formula; symmetry; case; method; remark; result; lab value
KNaTe; #62; (001)-oriented surface, 18.8 Å thick; BLYP; -; conduction band minimum below the vacuum level 1.1 eV; -
PtSSe; #11; 2D form, 3-layer slab; vdW-DF-cx; -; conduction band minimum below the vacuum level 4.9 eV; -
WMoN; Imma; -; revPBE; doubtful: it includes the strain energy of another functional's geometry; enthalpy of formation -0.1 eV/atom; -
Li2Mg3As2Se; P4/mmm; neutral As vacancy, 32-atom cell; PBEsol; -; density of states within about 0.4 eV of the Fermi energy 0.147 states/eV per atom; -
2H-WS2; P63/mmc; sheet, 1 layer; LDA; -; conduction band minimum below the vacuum level 3.9 eV; WS2 (R3m): electron affinity 3.62 eV (film, 1 layer, inverse photoemission with UPS)
YCuTe2; #156; (11-20)-oriented surface, 8.6 Å thick; LDA; -; conduction band minimum below the vacuum level 3.6 eV; -
NbWSe4; P-6m2; -; rev-vdW-DF2; -; density of states within about 0.4 eV of the Fermi energy 0.430 states/eV per atom; -
CoAl2; #139; (001)-oriented surface, 12.4 Å thick; r²SCAN; -; specific surface energy 1.8 J/m^2; -
CuAl6; #12; (100)-oriented surface, 5.6 Å thick; PBEsol; -; density of states within about 0.2 eV of the Fermi energy 0.511 states/eV per atom; -
ScCoSi; Pnma; (010) surface, 7.9 Å film; MACE-MPA-0 (machine-learned potential); -; specific surface energy 2.0 J/m^2; -
monoclinic NaOH; -; neutral interstitial F atom (F_i), 24 atoms per supercell; PBE0; doubtful; "net spin magnetisation per cell 0.000 μ_B; maximum spin magnetic moment on a single atom 0.175 μ_B"; -
zinc-blende SiGe; -; -; WC; -; computed minimum direct energy gap 1.874 eV; -
SnSi4GeN8; #6; -; PET-OMat-S+D3(BJ) (machine-learned potential); -; "isotropic aggregate V_P 8.229 km/s; v_t (polycrystal) 4.250 km/s; Θ_D (elastic) 623.9 K"; -
wurtzite CdS; #186; (11-20)-oriented surface, 4.2 Å thick; PBE; -; ionization potential (IP) 6.2 eV; CdS (P63mc): ionisation energy 7.26 eV (photoemission)
wurtzite ZnS; -; -; r²SCAN; -; "lattice parameter a 3.806 Å; c 6.245 Å; volumetric mass density 4.130 g/cm3; average nearest-neighbor distance 2.334 Å; smallest interatomic separation 2.334 Å"; a = 3.85, c = 6.29 Å (wurtzite), density 4.09 g/cm³ (wurtzite 2H, X-ray density)
SnP3; #166; neutral P interstitial (P_i), 32 atoms per supercell; RPBE+D3; -; density of states within about 0.4 eV of the Fermi energy 0.254 states/eV per atom; -